DFT results

PBE+D3(BJ) gives Bi2Sb2As3Br3 (space group Cm, #8) (uniaxial strain ε = -1.2% along [010]) a lattice parameter a of 15.28 Å, a cell length b of 4.004 Å, a c-axis length of 9.209 Å, a crystal density of 6.637 g/cm³, an average nearest-neighbour interatomic distance of 2.750 Å and a minimum first-shell coordination distance d_min of Bi of 2.786 Å.
PBE+D3(BJ) gives W2SnS6 (space group P3m1, #156) a lattice parameter a of 3.293 Å, a c-axis length of 18.00 Å, a crystal density of 6.667 g/cm³, an average nearest-neighbour interatomic distance of 2.466 Å, a minimum first-shell coordination distance d_min of S of 2.437 Å and a longest S–neighbour distance in the first coordination sphere of 2.523 Å.
PBE predicts that CdSnSSe (space group P4/mmm, #123) (at 2 GPa) has a lattice parameter a of 4.074 Å, a c-axis length of 5.637 Å, a crystal density of 6.072 g/cm³, an average nearest-neighbour interatomic distance of 2.818 Å, a minimum first-shell coordination distance d_min of Sn of 2.818 Å and a longest Sn–neighbour distance in the first coordination sphere of 2.881 Å.
PBEsol predicts that WAl (space group Cmmm, #65) has a lattice parameter a of 3.237 Å, a cell length b of 4.349 Å, a c-axis length of 4.284 Å, a crystal density of 11.61 g/cm³ and an average nearest-neighbour interatomic distance of 2.685 Å.
In experiments on unstrained NiSb (breithauptite, niccolite type, P63/mmc), a = 3.942, c = 5.155 Å (298 K, X-ray diffraction) and the density is 8.639 g/cm³ (298 K, X-ray diffraction). r²SCAN gives hexagonal NiSb (uniaxial strain ε = -2% along [0001]) a lattice parameter a of 3.949 Å, a c-axis length of 5.027 Å, a crystal density of 8.828 g/cm³, an average nearest-neighbour interatomic distance of 2.558 Å, a minimum first-shell coordination distance d_min of Sb of 2.603 Å and a longest Sb–neighbour distance in the first coordination sphere of 2.603 Å.
r2SCAN+D3(BJ) predicts that VReSTe3 (space group P3m1) (at 4 GPa) has a lattice parameter a of 3.382 Å, a c-axis length of 12.62 Å, a crystal density of 8.658 g/cm³, an average nearest-neighbour interatomic distance of 2.562 Å, a minimum first-shell coordination distance d_min of V of 2.340 Å and a longest V–neighbour distance in the first coordination sphere of 2.340 Å.
PBEsol predicts that W2TiGeSi5 (space group I4mm, #107) ((001)-plane biaxial strain: +1%) has a lattice parameter a of 3.238 Å, a c-axis length of 24.01 Å, a crystal density of 8.293 g/cm³, an average nearest-neighbour interatomic distance of 2.625 Å, a minimum first-shell coordination distance d_min of Si of 2.605 Å and a longest Si–neighbour distance in the first coordination sphere of 2.788 Å.
As measured, CrPO4 (Cmcm) has a = 5.165, b = 7.75, c = 6.131 Å (on the paper's own axes). r²SCAN predicts that β-CrPO4 (space group Cmcm, #63) ((001)-plane biaxial strain: -3%) (remark: not the ground state) has a lattice parameter a of 5.014 Å, a cell length b of 7.542 Å, a c-axis length of 6.310 Å, a crystal density of 4.091 g/cm³, an average nearest-neighbour interatomic distance of 1.590 Å and a minimum first-shell coordination distance d_min of P of 1.499 Å.
PBE+U gives Cs2RbCoF5 (space group P4/mbm, #127) a lattice parameter a of 7.904 Å and a c-axis length of 6.765 Å.
PBE gives Pb2ZrSnO6 (space group P4/mmm, #123) (at 15 GPa) a lattice parameter a of 4.057 Å, a c-axis length of 8.043 Å, a crystal density of 9.036 g/cm³, an average nearest-neighbour interatomic distance of 2.178 Å and an avg. NN distance at the Zr site (6 neighbors) of 2.031 Å.
PBEsol gives TaWC2 (space group R-3m, #166) a lattice parameter a of 3.110 Å, a c-axis length of 15.19 Å, a crystal density of 15.22 g/cm³, an average nearest-neighbour interatomic distance of 2.192 Å, a minimum first-shell coordination distance d_min of W of 2.186 Å and a longest W–neighbour distance in the first coordination sphere of 2.186 Å.
PBE gives Cu3Al (space group P4/mmm, #123) (uniaxial strain ε = -1.5% along [001]) a lattice parameter a of 3.702 Å, a c-axis length of 3.689 Å, a crystal density of 7.147 g/cm³, an average nearest-neighbour interatomic distance of 2.613 Å, a minimum first-shell coordination distance d_min of Al of 2.613 Å and a longest Al–neighbour distance in the first coordination sphere of 2.618 Å.
r²SCAN predicts that Zr2WMoN4 (space group Cm, #8) has a lattice parameter a of 12.71 Å, a cell length b of 2.991 Å, a c-axis length of 5.114 Å, a crystal density of 9.649 g/cm³, an average nearest-neighbour interatomic distance of 2.205 Å and a conventional-cell β of 113.4 °.
PBE+D3(BJ) predicts that W3SnSe5Te3 (space group Pm) has a lattice parameter a of 6.257 Å, a cell length b of 3.441 Å, a c-axis length of 12.90 Å, a crystal density of 8.659 g/cm³, an average nearest-neighbour interatomic distance of 2.604 Å and a conventional-cell β of 90.01 °.
Experimentally, SbO2 (C2/c) has a = 12.061, b = 4.836, c = 5.383 Å (single crystal, single-crystal X-ray diffraction, on the paper's own axes). Experimentally, unstrained SbO2 (phase not stated) has a density of 6.64 g/cm³ (artificial, from specific gravity). PBEsol predicts that β-SbO2 (space group C2/c) (-1.5% uniaxial strain along [100]) has a lattice parameter a of 11.89 Å, a cell length b of 4.890 Å, a c-axis length of 5.419 Å, a crystal density of 6.707 g/cm³, an average nearest-neighbour interatomic distance of 2.002 Å and a minimum first-shell coordination distance d_min of Sb of 1.989 Å.
As measured, TiMn2 (P63/mmc) has a = 4.831, c = 7.939 Å (MgZn2 type, X-ray diffraction). PBEsol predicts that TiMn2 (space group P63/mmc) has a lattice parameter a of 4.671 Å, a c-axis length of 7.724 Å, a crystal density of 7.179 g/cm³ and an average nearest-neighbour interatomic distance of 2.440 Å.
As measured, ZnSe (P63mc) has a = 3.996, c = 6.54 Å (hexagonal) and a density of 5.26 g/cm³ (wurtzite, 300 K). PBEsol gives wurtzite ZnSe a lattice parameter a of 3.981 Å, a c-axis length of 6.543 Å, a crystal density of 5.337 g/cm³ and an average nearest-neighbour interatomic distance of 2.442 Å.
rev-vdW-DF2 gives GeBiSbTe4 (space group R3m, #160) a lattice parameter a of 4.315 Å, a c-axis length of 41.54 Å, a crystal density of 6.794 g/cm³, an average nearest-neighbour interatomic distance of 3.011 Å, a minimum first-shell coordination distance d_min of Sb of 3.034 Å and a longest Sb–neighbour distance in the first coordination sphere of 3.163 Å.
As measured, unstrained Sc6CoTe2 (P-62m) has a = 7.718 Å (polycrystal, 295 K, powder X-ray diffraction). PBEsol predicts that Sc6CoTe2 (space group P-62m, #189) (uniaxial strain ε = -0.5% along [0001]) has a lattice parameter a of 7.662 Å, a c-axis length of 3.678 Å, a crystal density of 5.185 g/cm³, an average nearest-neighbour interatomic distance of 2.806 Å, a minimum first-shell coordination distance d_min of Co of 2.577 Å and a longest Co–neighbour distance in the first coordination sphere of 2.577 Å.
When unstrained CaAgAs (P-62m) is measured, a = 7.208, c = 4.27 Å (powder XRD). PBE gives CaAgAs (space group P-62m) (-0.8% biaxial strain in the (0001) plane) a lattice parameter a of 7.198 Å, a c-axis length of 4.332 Å, a crystal density of 5.712 g/cm³, an average nearest-neighbour interatomic distance of 2.833 Å, a minimum first-shell coordination distance d_min of Ag of 2.749 Å and a longest Ag–neighbour distance in the first coordination sphere of 3.382 Å.
rev-vdW-DF2 gives Pb2InVO6 (space group Pmm2, #25) ((001)-plane biaxial strain: -1%) a lattice parameter a of 3.747 Å, a cell length b of 7.535 Å, a c-axis length of 5.179 Å, a crystal density of 7.678 g/cm³, an average nearest-neighbour interatomic distance of 1.976 Å and a minimum first-shell coordination distance d_min of O of 1.662 Å.
PBE gives SrCeCuO4 (space group I4mm) a lattice parameter a of 3.777 Å, a c-axis length of 13.08 Å, a crystal density of 6.321 g/cm³, an average nearest-neighbour interatomic distance of 2.074 Å, a minimum first-shell coordination distance d_min of O of 1.891 Å and a longest O–neighbour distance in the first coordination sphere of 2.396 Å.
PBE predicts that NaCoO2 (space group Pmmn, #59) has a lattice parameter a of 2.846 Å, a cell length b of 4.819 Å, a c-axis length of 6.231 Å, a crystal density of 4.427 g/cm³, an average nearest-neighbour interatomic distance of 1.996 Å and a minimum first-shell coordination distance d_min of Co of 1.883 Å.
r²SCAN predicts that Sn9Si3O16 (space group C222, #21) ((001)-plane biaxial strain: -3%) has a lattice parameter a of 11.40 Å, a cell length b of 11.62 Å, a c-axis length of 5.799 Å, a crystal density of 6.091 g/cm³, an average nearest-neighbour interatomic distance of 1.902 Å and a minimum first-shell coordination distance d_min of Si of 1.732 Å.